Computed values

crystal & symmetry & case & functional & theoretical band gap [eV] & experiment \\
\hline
HfZr5N6(010) & C2/m & t_film = 4.8 Å & PBEsol & 0.00 & - \\
SnGeO4(001) & P2_1/c & t_film = 9.9 Å & PBE & 0.69 & - \\
γ-GaSe & R3m & - & HSE06@PBE & 1.40 & band gap 2.01 eV (295 K, photoluminescence peak) \\
CsCl-type IrGa(110) & - & t_film = 6.5 Å & LDA (VWN) & 0.00 & - \\
orthorhombic GeS & - & - & PBE0@PBE & 2.27 & band gap 1.8 eV (orthorhombic) \\
Y2O3(0001) & R-3c & t_film = 7.6 Å & HSE06@PBE & 4.11 & bulk Y2O3 (cubic, Ia-3): band gap 5.6 eV \\
TaMo2(100) & Fmmm & t_film = 4.8 Å & r2SCAN+SOC & 0.00 & - \\
RbKS3 & Cmc2_1 & - & HSE06@PBE & 2.39 & - \\
GaBN2 & P3m1 & - & LDA & 3.51 & - \\
TaWC(11-20) & P3m1 & t_film = 4.6 Å & r2SCAN+rVV10 & 0.00 & - \\
Ga3NO3 & P63/m & (0001) surface, 6.2 Å film & PBEsol & 1.67 & - \\
ScAlN2(11-20) & P3m1 & t_film = 10.0 Å & HSE06 & 3.16 & - \\